First-principles data

With HSE06, we obtain for CsSc3Ta2W2O16 (C2/c) a volume of 12.9 Å^3/atom.

Calculations on Mg16Si7PoO32 (P-43m) with r2SCAN0 yield a volume of 9.6 Å^3/atom.

With r²SCAN, we obtain for LaAlO3 (I4/mcm) a volume of 10.9 Å^3/atom. In the lab, LaAlO3 (Pm-3m) shows a volume of 11.11 Å³/atom (diffraction).

Calculations on CuMg24Zn4V3O32 (Immm) with r2SCAN+U yield a volume of 9.5 Å^3/atom.

Calculations on InAl3O6 (R3) with r²SCAN yield a volume of 9.4 Å^3/atom.

Calculations on CaCu3Al4O12 (Im-3) with r²SCAN yield a volume of 9.0 Å^3/atom.

Calculations on YAl3Te6 (P-31c) with r2SCAN+rVV10 yield a volume of 41.5 Å^3/atom.

Calculations on K2Sc3Zr6O6N6 (Cm) with r²SCAN yield a volume of 13.5 Å^3/atom.